Simulation summary

Task: estimate the PBE result for rhombohedral K₄CdP₂ (space group R3̄m).
Answer: density 2.127 g/cm³, mean distance to the nearest neighbour 2.937 Å, lattice constant a 5.723 Å, lattice constant c 27.31 Å and mean distance from the Cd site to its 2 nearest neighbours 2.422 Å
Experiment gives it a = 5.681 Å (single crystal, single-crystal X-ray diffraction).

Task: estimate the r2SCAN result for tetragonal ScPb₂SbO₆ (space group P4/mmm).
Answer: formation energy -2.0 eV per atom

Task: estimate the MACE-MPA-0 (machine-learned potential) result for orthorhombic HfZrSnSiSe₈ (space group Pmmm).
Answer: formation energy -0.6 eV per atom

Q: What does r2SCAN give for tetragonal HfTi₄N₅ (space group I4/m)?
A: The lattice constant a is 6.806 Å, the lattice constant c is 4.315 Å, the density is 7.311 g/cm³, the mean distance to the nearest neighbour is 2.109 Å, the shortest distance from Ti to its first shell of neighbours is 2.097 Å and the longest distance from Ti to its first shell of neighbours is 2.183 Å.

Task: estimate the r2SCAN result for monoclinic Sn₄GeSi₇ (space group Cm).
Answer: formation energy 0.2 eV per atom

Task: estimate the PBEsol result for rhombohedral InAlO₃ (space group R3̄).
Answer: calculated smallest direct gap 2.804 eV

Task: estimate the PBE result for tetragonal CsHf₂P₂ (space group I4/mmm) (remark: without LO-TO splitting).
Answer: highest zone-center phonon frequency 319 cm⁻¹

Q: What does PBE give for diamond-cubic germanium (space group Fd3̄m)?
A: The volume is 24 Å³ per atom.
Experiment gives it a volume of 22.63 Å³/atom (diffraction).

Task: estimate the PBE result for hexagonal tungstic oxide (space group P6/mmm).
Answer: formation energy -2.1 eV per atom
When WO3 (P21/c) is measured, the formation enthalpy is -201.45 kcal/mol (298 K, yellow form).

Task: estimate the HSE06 result for monoclinic GeSSe (space group Cc) (-3% uniaxial strain along [001], other dimensions held).
Answer: calculated band gap 2.8 eV

Task: estimate the PBE result for hexagonal MgCu₂VO₄ (space group P6̄m2) (-1.5% biaxial strain in the (0001) plane, other dimensions held).
Answer: energy relative to the unstrained cell 6.426 meV/atom

Q: What does PET-OMat-S (machine-learned potential) give for monoclinic Co₂AgPd (space group P2/m) (+0.5% uniaxial strain along [001])?
A: The energy relative to the unstrained cell is 0.165 meV/atom and the uniaxial stress, positive in tension is 0.769 GPa.

Task: estimate the PBEsol result for trigonal MgZnO₂ (space group P3m1) (P3m1 order with 38% unlike pairs).
Answer: volume 12 Å³ per atom

Q: What does PBEsol give for MgZnSnGeO6 (space group R3) (at 6 GPa)?
A: The lattice constant a is 5.108 Å, the lattice constant c is 13.66 Å, the density is 6.086 g/cm³, the mean distance to the nearest neighbour is 1.938 Å, the shortest distance from Mg to its first shell of neighbours is 2.033 Å and the longest distance from Mg to its first shell of neighbours is 2.119 Å.

Q: What does HSE06+D3(BJ) give for monoclinic LaAlTa₂S₈ (space group Cm)?
A: The calculated band gap is 1.7 eV.

Task: estimate the PBEsol result for hexagonal Rb₆AuCuO₂ (space group P6̄m2) (on the lattice of Cs6AuCuO2).
Answer: calculated smallest direct gap 1.071 eV

Q: What does revPBE give for rhombohedral CsNaF₂ (space group R3̄m)?
A: The elastic constant C33 is 48.64 GPa, the elastic constant C44 is 14.97 GPa, the Poisson's ratio (Hill average) is 0.299, the longitudinal speed of sound in a polycrystal is 3.401 km/s, the transverse speed of sound in a polycrystal is 1.819 km/s and the elastic Debye temperature is 219.4 K.

Task: estimate the PBEsol result for orthorhombic Ni₂GaBi (space group Pmn2₁) (+0.75% uniaxial strain along [001]).
Answer: density of states within about 0.2 eV of the Fermi level 0.615 states/eV per atom

Task: estimate the r2SCAN result for SnSiC2 (space group P63mc).
Answer: elastic constant C13 62.10 GPa, elastic constant C33 433.5 GPa and elastic constant C44 98.85 GPa

Q: What does r2SCAN give for rhombohedral CuAl (space group R3̄m)?
A: The bulk modulus is 124 GPa.

Q: What does MACE-MPA-0 (machine-learned potential) give for tetragonal LaScB₄C₄ (space group P4/m)?
A: The formation energy is -0.4 eV per atom.

Q: What does PBE give for Al8P7As (space group R3)?
A: The volume is 19 Å³ per atom.

Task: estimate the HSE06@PBE result for trigonal HfSnS₄ (space group P3̄m1) (+1.6% biaxial strain in the (0001) plane, other dimensions held).
Answer: calculated band gap 1.8 eV

Q: What does B3LYP give for B2 potassium bromide?
A: The calculated band gap is 5.6 eV.
In experiments on KBr (Fm-3m), the band gap is 7.4 eV.